Calculated properties

crystal, space group, case, theory, remark, result, experimental value
Ba2IrCu, "Amm2, No. 38", -, MACE-MPA-0 (machine-learned potential), -, E_f -0.08 eV per atom, -
LiO, "P-62m, No. 189", under 9 GPa pressure, GGA-PBEsol, without LO-TO splitting, highest optical phonon frequency at Γ 950 cm⁻¹, "LiO (P63/mmc) at ambient pressure: highest zone-centre phonon 790 cm⁻¹ (powder, Raman)"
NaLi2AgI4, "I-42m, No. 121", uniaxial strain ε = -1.5% along [110], r²SCAN+D4, -, calculated bandgap energy 3.69 eV, -
SrRu2GeAs, I4mm, -, PET-OMat-S (machine-learned potential), -, E_f -0.57 eV per atom, -
Rb2TeO2F4, I4/m, -2.4% uniaxial strain along [001], r²SCAN, -, lattice parameter a 5.960 Å; lattice parameter c 9.567 Å; density 3.973 g/cc; nearest-neighbor distance averaged over all atoms 2.132 Å; d_min(O–first shell) 1.805 Å; longest O–X distance (X = first-shell neighbor) 1.805 Å, -
LaIrAl, "P-62m, No. 189", -, GGA-PBEsol, -, E_f -0.76 eV per atom, -
rhombohedral KNbO3, "R3m, No. 160", -, DFT-LDA, -, cell volume per atom 12.4 Å^3/atom, KNbO3 (P4mm): volume 12.98 Å³/atom (diffraction)
Au3SeF2, "Immm, No. 71", -, GGA-PBEsol, -, DOS within ~0.2 eV of EF 0.216 states/eV per atom, -